First-principles data

formula	space group	system	theory	remark	result	experimental value
trigonal Sn4Ge7C	P3m1, #156	-	r2SCAN	-	formation energy 0.39 eV/atom	-
ZrNi5As	P4/mmm	on the lattice of ZrPd5As	HSE06	-	electronic DOS in a window of about ±0.2 eV centered on the Fermi energy 0.450 states/eV per atom	-
trigonal ZrMoN2	P312, #149	-	TPSS	-	volume per atom 11.2 Å³ per atom	-
rhombohedral CdRuF6	R-3, #148	-	PBEsol	-	electronic DOS in a window of about ±0.2 eV centered on the Fermi energy 0.845 states/eV per atom; DOS spin polarization near EF -100 %; Voigt–Reuss–Hill shear modulus 13.47 GPa; E_Hill 33.40 GPa; single-crystal elastic constant C11 32.59 GPa; single-crystal elastic constant C12 5.37 GPa	-
TiNiAgAl	F-43m	at 8 GPa	LDA (VWN)	-	electronic DOS in a window of about ±0.2 eV centered on the Fermi energy 0.543 states/eV per atom; avg. Fermi velocity vF 3.334 10⁵ m/s	-
CdZn7S7Se	P3m1	-	PET-OMAD-S (machine-learned potential)	-	formation energy -0.77 eV/atom	-
tetragonal Cs4SSe	P4/mmm, #123	-	DD-RSH-CAM	-	theoretical lowest direct bandgap 3.769 eV	-
trigonal Ga2AlAsBi2	P3m1, #156	-	r2SCAN	-	electronic DOS in a window of about ±0.2 eV centered on the Fermi energy 0.064 states/eV per atom	-
trigonal TlCdBiCl6	P312, #149	-	PBEsol	-	formation energy -1.08 eV/atom	-
tetragonal CsRbK4Te2H2	I4/mmm, #139	-	PET-MAD-S 1.6 (machine-learned potential)	-	volume per atom 32.9 Å³ per atom	-
trigonal InGaAl2Sb4	P3m1, #156	-	PBEsol	-	volume per atom 30.3 Å³ per atom	-
monoclinic NiAl5	C2/m, #12	-	optB86b-vdW	-	electronic DOS in a window of about ±0.2 eV centered on the Fermi energy 0.390 states/eV per atom	-
trigonal MgYNi2Bi2	P-3m1, #164	-	r2SCAN	-	lowest zone-centre optic mode frequency (negative when imaginary) 58.38 1/cm	-
cubic BAs	F-43m	+1% biaxial strain in the (110) plane	PBEsol	without LO-TO splitting	ω_max(Γ) 686 1/cm	unstrained BAs (zinc blende, F-43m): highest zone-centre phonon 698 cm⁻¹ (single crystal, 294 K, Raman spectroscopy)
Sn2Si2Ge	R3m	-	PBEsol	-	volume per atom 26.1 Å³ per atom	-
monoclinic Ba2ZnO2Br2	C2/m, #12	-	MACE-MPA-0 (machine-learned potential)	-	ΘD (elastic) 174.0 K	-